First-principles data

tetragonal Al5PtMg (P4/mmm)
functional: r²SCAN
computed bandgap energy: 0.00 eV

tetragonal ZnHg2MgTe4 (P-4m2)
functional: HSE06
computed bandgap energy: 1.13 eV

monoclinic Ta2Cr2C3 (C2/m), biaxially strained by +3% in the (010) plane, cell otherwise fixed
functional: PBEsol
computed bandgap energy: 0.00 eV

cubic Ga3ZnN4 (P-43m)
functional: HSE06
computed bandgap energy: 0.00 eV

B2CS (I-42d)
functional: HSEsol
computed bandgap energy: 2.13 eV

cubic VAg3Te4 (P-43m), +1% (110) biaxial strain
functional: HISS
remark: doubtful: the k-points may have missed a band edge, or a crossing of bands
computed bandgap energy: 1.49 eV

Zr2WTi3 (R-3m)
functional: HSE06
computed bandgap energy: 0.00 eV

orthorhombic Nb2TiSb (Ama2)
functional: mBEEF
computed bandgap energy: 0.00 eV

rhombohedral LaAuO2 (R-3m)
functional: M05
computed bandgap energy: 4.56 eV

cubic PbCo2Sc (Fm-3m)
functional: r²SCAN
computed bandgap energy: 0.00 eV

blue gold (In2Au), -1.6% uniaxial deformation along [111]
functional: HSE06
computed bandgap energy: 0.00 eV
expt.: unstrained In2Au (Fm-3m): band gap = 0 eV (a metal, no gap)

rhombohedral Al2Ga3N2Sb3 (R3m)
functional: HSE12s
computed bandgap energy: 0.00 eV